formula; symmetry; case; functional; average volume per atom [Å³/atom]; expt.
lanthanum bismuth aluminum oxide (LaBiAl₂O₆); I-42m; -; LDA; 10.5; -
Sr2SnTiO6; Fm-3m; -; rigid-ion Morse (force field); 12.7; -
MoCoSi4; R-3m; -; PBEsol; 14.0; -
molybdenum rhenium telluride (Mo₃ReTe₈); Pmm2; -; rVV10; 26.5; -
niobium tungsten selenide (NbWSe₄); P-6m2; -3% uniaxial deformation along [1-100]; GFN1-xTB (tight binding); 18.0; -
tantalum chromium silicide (Ta₂CrSi₆); C222; -; MACE-MPA-0 (machine-learned potential); 13.8; -
ordered Sn₁.₅Ge₀.₅C; P6₃mc; -; PET-OMat-S (machine-learned potential); 20.3; -
calcium vanadium oxide (CaV₂O₆); C2/m; 3 GPa; LDA; 11.3; -
hafnium vanadium nitride (Hf₂VN₃); P2₁/m; (010)-layered antiferromagnetic order; PBEsol; 10.5; -
barium lead oxide (Ba₂PbO₄); Pbam; -; r2SCAN; 17.9; Ba2PbO4 (I4/mmm): volume = 17.53 Å³/atom (diffraction)
TaVO5; I4mm; -; PBEsol; 16.9; TaVO5 (Pnma): volume = 16.19 Å³/atom (diffraction)
Pb₅Ge₃O₈; Cm; -; rev-vdW-DF2; 17.7; -
lead strontium zirconium oxide (PbSrZr₂O₆); P4/mmm; -; MACE-MPA-0 (machine-learned potential); 14.8; -
Ga2TeSe; P-6m2; -1% uniaxial strain along [1-100]; PBE+D3(BJ); 27.1; -
SnGeSeTe; Pmc2₁; under biaxial strain of +2% in the (100) plane; rev-vdW-DF2; 28.6; -
CaCNSb; R3m; -; PET-OMat-S (machine-learned potential); 24.1; -
Pt-Zn-Sn compound Pt₁₀Zn₃Sn₃; Amm2; under biaxial strain of +2.4% in the (100) plane; PBEsol; 15.9; -
AlBSb₂; C2/m; -; rev-vdW-DF2; 22.1; -
hexagonal ZnTe; P6₃mc; under biaxial strain of +2.4% in the (0001) plane; bond-order (force field); 28.2; unstrained ZnTe (P63mc): volume = 27.59 Å³/atom (diffraction)
Mo-Pd compound Mo₂Pd₃; Cmcm; -; r2SCAN; 15.0; -
ferroelectric LiTaO₃; -; under biaxial strain of +0.75% in the (0001) plane; PBEsol; 10.6; unstrained LiTaO3 (R3c): volume = 10.56 Å³/atom (diffraction)
lithium bismuth titanium oxide (LiBiTi₂O₆); P4/mmm; -; r2SCAN; 11.5; -
scandium tantalum oxide (ScTaO₄); Cmc2₁; 6 GPa; PBE; 12.2; -
Fe-Co-Pt-Ni compound Fe₂Co₂PtNi₃; Pmm2; -0.8% uniaxial deformation along [100]; EAM (force field); 11.4; -